Computed values

compound  space group  system  measured  theory  remark  result
intermetallic Nb8Cu3NiAl12  R-3m  -  -  SOGGA  doubtful: it includes the strain energy of another functional's geometry  alloy formation enthalpy from the R-3m parent compounds Nb2CuAl3 and Nb2NiAl3 0.387 meV atom⁻¹
Ti4Ni3  R-3  -  -  rVV10  -  electronic density of states near the Fermi level (within about 0.4 eV) 1.334 states/eV per atom
intermetallic ZrIn2Al  I4/mmm  neutral Zr on the In site (Zr_In), 36-atom supercell, referenced to the pure elements  -  r2SCAN  -  formation energy 0.7 eV
intermetallic SrAu2Al2  I4/mmm  (100) surface plane, 8.6 Å thick layer  -  r2SCAN+SOC  -  work function Φ 3.7 eV
intermetallic Nb4W3  R-3m  (0001) surface plane, 19.4 Å thick layer  -  PBEsol  -  work function Φ 4.2 eV
indium aluminum nitride InAl3N4  Amm2  neutral missing Al atom (V_Al) (site 1 of 2), 32-site supercell  -  PBEsol  -  theoretical widest DOS gap near the Fermi level EF 1.490 eV; theoretical HOMO-LUMO energy gap ΔEHL 0.167 eV
In6N4PAs  P3m1  O-on-N substitution (O_N) (site 3 of 4), 1 out of 12  -  PBEsol  doubtful  total spin moment ms of the cell 0.001 μ_B; largest on-site spin moment 0.000 μ_B
lanthanum copper oxide La4Cu2O  I4/mmm  -  -  PBEsol  -  C33 102.2 GPa; C44 14.97 GPa; ν (Hill average) 0.350; polycrystalline P-wave velocity 3.770 km/s; speed of sound (shear waves, polycrystal) 1.809 km/s; θD from elastic constants 208.5 K
EuCoO3  Pnma  (001) surface, 10.5 Å film  -  r2SCAN  -  theoretical bandgap 0.0 eV
intermetallic Y2Ir3PdGa4  P-4m2  neutral Pd on the Ir site (Pd_Ir) (4-fold site), 30-site supercell  -  r2SCAN+SOC  -  electronic density of states near the Fermi level (within about 0.4 eV) 0.538 states/eV per atom
Ga2SrB2O7  Cmcm  N-on-O substitution (N_O) (site 4 of 4), 3.57% N doping  -  HSE06  -  lattice parameter a 11.78 Å; length of lattice vector b 8.356 Å; lattice constant c 5.756 Å; mean separation between the doped site and its nearest neighbour (NN) 1.464 Å; relative change in mean atomic volume 0.403 %
calcium zirconium trioxide (CaZrO3)  Cmcm  (010) surface plane, 20.7 Å thick layer  -  PBEsol  -  electron affinity 1.3 eV
iron disilicide (FeSi2)  P4/mmm  -  -  AM05  -  electronic density of states near the Fermi level (within about 0.4 eV) 0.407 states/eV per atom
MgBrAt  C2/m  Al-on-Mg substitution (Al_Mg), 1 out of 12  -  DSH  -  theoretical HOMO-LUMO energy gap ΔEHL 1.833 eV; total spin moment ms of the cell 1 μ_B; largest on-site spin moment 0.321 μ_B
intermetallic Mn2Fe3Al3  Immm  -  -  MACE-MPA-0 (machine-learned potential)  -  lowest zone-centre optic mode frequency (negative when imaginary) 90.55 1/cm
scandium ruthenium germanide Sc6RuGe2  P-62m  (10-10) surface plane, 12.5 Å thick layer  -  PBEsol  -  work function Φ 3.1 eV
K5HBr4  I4/mmm  (110) surface plane, 13.0 Å thick layer  -  BEEF-vdW  -  ionization potential 4.7 eV
tantalum(IV) selenide (TaSe2)  P-6m2  I-on-Se substitution (I_Se) (site 1 of 4), 1 out of 24  -  PET-MAD-S 1.6 (machine-learned potential)  doubtful: it includes the strain energy of another functional's geometry  substitution energy E_sub 0.3 eV
BaMgO2  Pnma  (001) surface, 6.0 Å film  -  r2SCAN  -  theoretical smallest direct gap 3.363 eV
strontium rhodium bismuth antimonide Sr2Rh4BiSb3  C222  -  -  AM05  -  electronic density of states near the Fermi level (within about 0.4 eV) 0.670 states/eV per atom
TiYSi2O7  C2  -  -  PBEsol  -  Hill-averaged shear modulus GH 60.54 GPa; VRH-averaged elastic modulus E 160.4 GPa; largest on-site spin moment 0.731 μ_B; ν (Hill average) 0.325
yttrium tantalum niobium oxide Y6TaNbO14  C2/m  neutral missing O atom (V_O) (site 4 of 5), 44-site supercell  -  r2SCAN  -  largest on-site spin moment 0.505 μ_B
gadolinium iron aluminum sulfide Gd3FeAlS7  P6_3  -  -  HSE06  -  largest on-site spin moment 6.864 μ_B
Co2N  Pnnm  -  volume 9.52 Å³/atom (diffraction)  r2SCAN  -  mean atomic volume 9 Å³/atom
intermetallic CaMgLaAg  P4mm  Cd-on-Mg substitution (Cd_Mg), 1 out of 8  -  r2SCAN+SOC  -  electronic density of states near the Fermi level (within about 0.4 eV) 0.805 states/eV per atom
hafnium nickel silicide HfNiSi2  P4/nmm  (100) surface plane, 14.6 Å thick layer  -  r2SCAN  -  work function Φ 4.5 eV
potassium beryllium arsenide K4BeAs2  R-3m  neutral Be on the As site (Be_As), 49-site supercell  -  r2SCAN  -  total spin moment ms of the cell 3 μ_B; largest on-site spin moment 0.376 μ_B
Y2HfIr3  P4/mmm  neutral Hf-on-Y antisite, 24-atom cell, from the pure elements  -  r2SCAN+SOC  doubtful: it includes the strain energy of another functional's geometry  formation energy 0.1 eV
Zn2Hg3MgCd2S8  C2  -  -  PET-OMAD-S (machine-learned potential)  -  ΔHf -0.6 eV/atom
Cd5STe4  Cm  -  -  GW (G₀W₀@r2SCAN)  -  theoretical widest DOS gap near the Fermi level EF 1.288 eV; theoretical HOMO-LUMO energy gap ΔEHL 1.288 eV
yttrium scandium gallium nitride Y2ScGaN4  C2/m  neutral missing Y atom (V_Y), 32-site supercell  -  HSE06  doubtful: the moment doesn't fit the electron count, so bands are partly filled on this k-mesh  theoretical widest DOS gap near the Fermi level EF 0.775 eV; theoretical HOMO-LUMO energy gap ΔEHL 0.000 eV; total spin moment ms of the cell 2.75 μ_B; largest on-site spin moment 0.687 μ_B
intermetallic Ca2Cu3Ga  P6_3/mmc  (10-10) surface plane, 4.6 Å thick layer  -  r2SCAN  -  γ_surf 0.8 J/m2